Calculated properties

PdCd3 (Pm-3m), +3% uniaxial strain along [001] by vdW-DF2 => density of states within about 0.2 eV of the Fermi level 0.333 states/eV per atom, mean Fermi velocity 11.20 10⁵ m/s, energy relative to the unstrained cell 1.515 meV/atom, uniaxial stress, positive in tension 0.760 GPa
Ca (Im-3m) by PBE+D3(BJ) => density of states within about 0.2 eV of the Fermi level 1.445 states/eV per atom, elastic constant C11 17.18 GPa, elastic constant C12 18.67 GPa, elastic constant C44 13.00 GPa
ZrHf$_{2}$S$_{2}$Se$_{4}$, free-standing 2D crystal, +1% biaxial strain in its plane by PBE => mean distance to the nearest neighbour 2.619 Å, height between the outermost atoms 3.203 Å, shortest distance from Hf to its first shell of neighbours 2.546 Å, longest distance from Hf to its first shell of neighbours 2.715 Å
SiGe5C2 (P3m1) by rev-vdW-DF2 => density of states within about 0.2 eV of the Fermi level 0.210 states/eV per atom
orthorhombic MgGeN$_{2}$ (No. 33) by PBEsol => longest distance from N to its first shell of neighbours 2.105 Å
indium gallium nitride InGa$_{2}$N$_{3}$ (No. 119), +2% uniaxial strain along [001] by PBEsol => mean electron mass 0.08 electron masses
tantalum cobalt boride Ta$_{7}$Co$_{6}$B$_{8}$ (No. 175) by PBE => lattice constant a 8.893 Å, lattice constant c 3.286 Å
bronze-phase TiO$_{2}$, +1% uniaxial strain along [010] by PBE (remark: doubtful) => hole mass (harmonic mean over directions) 3.784 m_e [expt.: unstrained TiO2 (anatase, I41/amd): hole mass = 0.8 m_e]
Mg2Mn3AlTe8 (R-3m) by vdW-DF-cx => density of states within about 0.4 eV of the Fermi level 0.434 states/eV per atom, spin polarisation near the Fermi level 34.05 %, largest spin moment on one atom 3.709 μB
NiFeC$_{2}$O$_{6}$ (No. 148) by PBE (remark: not the ground state) => energy of formation -1.18 eV per atom
cobalt lead hydride CoPbH$_{3}$ (No. 63), at 1 GPa by r2SCAN => density of states within about 0.2 eV of the Fermi level 0.441 states/eV per atom
FeB-type ZrSi by vdW-DF-cx => density of states within about 0.4 eV of the Fermi level 0.311 states/eV per atom
magnesium zinc oxide MgZnO$_{2}$ (No. 8), +4.5% uniaxial strain along [001], other dimensions held by r2SCAN => mean electron mass 0.28 electron masses
ZnSiN2 (R3m), -1.5% uniaxial strain along [11-20] by PBEsol => volume 10.4 Å³ per atom
Sr2ZrSnO6 (Amm2) by PBE => theoretical band gap 3.58 eV
sodium indium oxide NaInO$_{2}$ (No. 99), on the lattice of CuInO2 by PBE (remark: doubtful) => density of states within about 0.2 eV of the Fermi level 0.090 states/eV per atom
ilmenite-type MgSnO3 (R-3), +1.5% uniaxial strain along [0001] by SevenNet-0 (machine-learned potential) => volume 11.8 Å³ per atom
C15 Pt$_{2}$Na (No. 227), at 2.5 GPa by PBEsol (remark: without LO-TO splitting) => top optical phonon 258 cm⁻¹
magnesium cadmium zinc selenide MgCdZnSe$_{3}$ (No. 156) by SevenNet-l3i5 (machine-learned potential) => volume 26.8 Å³ per atom
GeSi$_{8}$C (No. 44) by PBE+D3(BJ) (remark: doubtful: it includes the strain energy of another functional's geometry) => energy of formation 0.18 eV per atom
VWO5 (I4mm) by PET-OMat-S (machine-learned potential) => lowest optical phonon at the zone centre (negative if imaginary) -556.2 cm⁻¹
tin silicide SnSi$_{3}$ (No. 115) by PBE (remark: without LO-TO splitting) => top optical phonon 443 cm⁻¹
GeSi5C2 (Pmm2), -0.5% biaxial strain in the (001) plane by LDA => density of states within about 0.2 eV of the Fermi level 0.103 states/eV per atom
breithauptite (NiSb) (P63/mmc) by AM05 => density of states within about 0.2 eV of the Fermi level 0.546 states/eV per atom, mean Fermi velocity 5.930 10⁵ m/s
AsAlNSb (No. 156) by vdW-DF (remark: doubtful) => density of states within about 0.2 eV of the Fermi level 0.069 states/eV per atom
hafnium molybdenum nitride HfMoN$_{2}$ (No. 164), +3% biaxial strain in the (0001) plane, other dimensions held by PBE => theoretical band gap 0.00 eV
VSeTe, free-standing 2D crystal by r2SCAN => largest spin moment on one atom 1.213 μB
CaFe2Sb3O8 (Ama2) by PBE+U => energy of formation -1.92 eV per atom
lead niobium ruthenium oxide Pb$_{2}$NbRuO$_{6}$ (No. 123), -2.25% biaxial strain in the (001) plane by PBE => lattice constant a 3.962 Å, lattice constant c 8.140 Å, density 9.155 g/cm³, mean distance to the nearest neighbour 2.127 Å, shortest distance from Ru to its first shell of neighbours 1.981 Å, longest distance from Ru to its first shell of neighbours 2.067 Å
VRuSi (P31m) by PET-OMat-S (machine-learned potential) (remark: doubtful) => bulk modulus 205 GPa
ZrGeO$_{4}$ (No. 4) by rigid-ion Morse (force field) (remark: doubtful: it relaxed to a cell whose proportions differ from the given one's by over 8%) => bulk modulus 258 GPa [expt.: ZrGeO4 (I41/a): bulk modulus = 238 GPa (high-pressure angle-dispersive powder X-ray diffraction)]
lead tin titanium oxide Pb$_{2}$SnTiO$_{6}$ (No. 25), +1.6% biaxial strain in the (001) plane, other dimensions held by PBE => mean distance to the nearest neighbour 2.052 Å, shortest distance from Ti to its first shell of neighbours 1.724 Å, longest distance from Ti to its first shell of neighbours 1.724 Å